Computed values

compound, symmetry, case, functional, remark, result, measured
tetragonal CaRh₂Si₂, "I4/mmm, tetragonal", "(100) face, 8.1 Å film", r2SCAN, -, electron work function 4.17 eV, -
Sr3Fe2GaO9, P-3m1, "Ni substituting for Fe, 1 in 6", r2SCAN+rVV10, -, energy of substitution 2.38 eV, -
SrTiF6, -, "(110) film, about 9 Å thick (on the ordered crystal's own axes), with H for the outermost F", r2SCAN, -, net magnetic moment μ 0.01 μB per atom, -
monoclinic Ga₇P₄As₂Sb, "Cm, monoclinic", "neutral gallium vacancy (site 7 of 7), 42-atom cell, from the pure elements", PET-OMat-S+D3(BJ) (machine-learned potential), -, ΔE_f 4.05 eV, -
monoclinic Li₃SbO₄ (lithium orthoantimonate), "P2/c, monoclinic", -, r2SCAN, doubtful, harmonic average of the effective mass of holes over crystal directions 1.849 m_0, -
monoclinic IrSnSe₄, "C2/m, monoclinic", "two-dimensional (2D) nanosheet, 4 layers", LDA, -, density of electronic states g(E) within roughly 0.2 eV on either side of the Fermi level 0.596 states/eV per atom, -
tetragonal strontium titanium trioxide, -, "rhodium substitutional on titanium, 1 in 8", PBEsol, doubtful: the cell isn't fully relaxed, energy of substitution 7.57 eV, -
Sr3Ta4O12, Im-3, "neutral N interstitial, 38-atom cell, from the pure elements", LDA, doubtful: it includes the strain energy of another functional's geometry, ΔE_f 1.33 eV, -
triclinic LaNiCu₂, "P1̄, triclinic", -, AM05, doubtful: it includes the strain energy of another functional's geometry, enthalpy of formation -0.15 eV atom⁻¹, -
RbReO4, I41/a, -, AM05, -, enthalpy of formation -1.94 eV atom⁻¹, formation enthalpy = -1103 kJ/mol (evaluated thermochemical data)
tetragonal YSc₂InN, "P4/mmm, tetragonal", "neutral indium vacancy, 30-atom cell", r2SCAN+SOC, -, density of electronic states g(E) within roughly 0.4 eV on either side of the Fermi level 0.633 states/eV per atom, -
monoclinic Rh₂CoSe₆, "C2/m, monoclinic", "(110) face, 3.6 Å film", HSE06, doubtful: it includes the strain energy of another functional's geometry, γ_surf 0.76 J/m², -
LiNbO3-type ZnTiO3, R3c, "Sn substituting for Ti, 1 in 8", r2SCAN, -, energy of substitution 4.59 eV, -
WSi, P4/nmm, "(110) surface, 11.2 Å film", HSE06, -, density of electronic states g(E) within roughly 0.2 eV on either side of the Fermi level 0.302 states/eV per atom, -
Sr₂Ni₃, -, "film, in (100) orientation,, about 8 Å thick, with Ba for the outermost Sr", HSE06, -, net magnetic moment μ 0.23 μB per atom, -
tetragonal BaPbCl₄, "P4/mmm, tetragonal", "(101) face, 4.1 Å film", HSE06, -, "theoretical direct gap E_g,dir 4.492 eV", -
NbNi2Sn, Fm-3m, "(110) surface, 8.7 Å film", PBEsol, -, γ_surf 1.51 J/m², -
rhombohedral LaFBrI, "R3m, rhombohedral", "sulfur substitutional on iodine, 1 in 7", r2SCAN+D3(BJ), -, net spin magnetisation per cell 1 μB; largest on-site spin moment 0.712 μB, -
tetragonal SrAuF₄, "I4/mcm, tetragonal", "oxygen substitutional on fluorine, 1 in 16", SevenNet-l3i5 (machine-learned potential), -, energy of substitution 2.20 eV, -
monoclinic MoReSe₄, "Cm, monoclinic", -, r2SCAN+D3(BJ), -, unit cell dimension a 13.16 Å; lattice parameter b 3.263 Å; lattice parameter c 5.748 Å; ρ 8.138 g/cc; mean nearest-neighbour distance 2.504 Å; angle β between the conventional lattice vectors a and c 98.61 deg, -
tetragonal Hf₅MnRh₄, "P4/mmm, tetragonal", "(110) face, 9.0 Å film", PET-OMat-S (machine-learned potential), -, γ_surf 1.65 J/m², -
InGa4NAs4, Cm, "(010) surface, 7.8 Å film", HSE06, -, valence band maximum below the vacuum level 5.47 eV, -
Cd6ZnTe7, R3m, "neutral Te vacancy (site 7 of 7), 42-atom cell, from the pure elements", r2SCAN+rVV10, doubtful: it includes the strain energy of another functional's geometry, ΔE_f 3.03 eV, -
tetragonal Cu₃AlTe₄, "I4̄2m, tetragonal", "neutral aluminum vacancy, 32-atom cell", PBEsol, -, density of electronic states g(E) within roughly 0.4 eV on either side of the Fermi level 0.631 states/eV per atom, -